{"formula": "Co3Mn", "sg": "#123", "case": "+2% biaxial strain in the (001) plane", "xc": "PBE", "total magnetic moment per atom [μB/atom]": 2.12, "expt.": "unstrained Co0.75Mn0.25 (alloy, Fm-3m): saturation moment per atom = 0.5 μB (magnetisation)"}